Computed values

Q: What does HSE06 hybrid DFT give for MgZr2In (Fm-3m, #225)?
A: The density of states within about 0.2 eV of the Fermi level is 0.604 states/eV per atom and the mean Fermi velocity is 3.770 10⁵ m/s.

Task: estimate the PET-MAD-S 1.6 (machine-learned potential) result for Sn2Ge3S2Se3 (R3m, #160) (pressurized to 1 GPa).
Answer: lowest optical phonon at the zone centre (negative if imaginary) 38.87 cm⁻¹

Q: What does HSE12s+SOC give for Ta2Se3 (P21/m) (-1.2% biaxial strain in the (100) plane)?
A: The density of states within about 0.2 eV of the Fermi level is 0.280 states/eV per atom.

Task: estimate the DFT-LDA result for AuAgF6 (P312, #149).
Answer: elastic constant C33 110.4 GPa, elastic constant C44 35.34 GPa, Poisson's ratio (Hill average) 0.375, longitudinal speed of sound in a polycrystal 3.465 km/s, transverse speed of sound in a polycrystal 1.550 km/s and elastic Debye temperature 219.9 K

Task: estimate the r2SCAN meta-GGA result for Ba2TlSbO6 (I4/m, #87) (remark: doubtful: the cell is unstable against strain in DFT).
Answer: shear modulus (Hill average) 23.02 GPa, Young's modulus (Hill average) 65.23 GPa, elastic constant C11 215.2 GPa, elastic constant C12 81.58 GPa, elastic constant C13 97.09 GPa and elastic constant C33 192.2 GPa

Task: estimate the DFT (PBEsol) result for Ge13C (I-4m2, #119) (+2% isotropic strain within the (001) plane).
Answer: lowest optical phonon at the zone centre (negative if imaginary) 47.93 cm⁻¹

Task: estimate the PET-OMat-S (machine-learned potential) result for IrCu2Al (F-43m, #216).
Answer: elastic constant C11 171.3 GPa, elastic constant C12 182.3 GPa and elastic constant C44 103.5 GPa

Q: What does SCAN0 give for CuTl3As2Se2 (P-4m2, #115) (remark: doubtful: the k-mesh, or the interpolation on it, may be too coarse)?
A: The computed band gap is 0.43 eV.

Q: What does SOGGA give for CdZn2O3 (P31m)?
A: The formation energy is -1.25 eV per atom.

Task: estimate the r2SCAN meta-GGA result for LaZnGa2 (R-3m, #166) (at the lattice parameters of LaAuGa2).
Answer: resistivity times mean free path, ρλ (in the basal plane) 21.09 10⁻¹⁶ Ω m² and resistivity times mean free path, ρλ (along c) 19.07 10⁻¹⁶ Ω m²

Q: What does r2SCAN meta-GGA give for Ca2SrSn2O7 (I4/mmm)?
A: The mean electron effective mass is 0.36 electron masses.

Q: What does HISS give for RbNaZnO2 (I4mm)?
A: The computed band gap is 3.80 eV.

Task: estimate the HSE06 hybrid DFT result for NiCd (Pnma).
Answer: volume 15.0 Å³ per atom
In the lab, NiCd (Fd-3m) shows a volume of 15.39 Å³/atom (diffraction).

Task: estimate the SevenNet-l3i5 (machine-learned potential) result for VFe4AlSi2 (R-3m, #166) ((10-10) plane strained biaxially by -2.25%, remaining dimensions unchanged).
Answer: energy relative to the unstrained cell 23.95 meV/atom and mean in-plane stress, positive in tension -16.03 GPa

Q: What does r2SCAN meta-GGA give for NbRuSi2 (P4/nmm, #129)?
A: The computed band gap is 0.00 eV.

Task: estimate the rVV10 result for BiSbS2Te (P2/m) (remark: doubtful).
Answer: hole mass (harmonic mean over directions) 0.459 m_e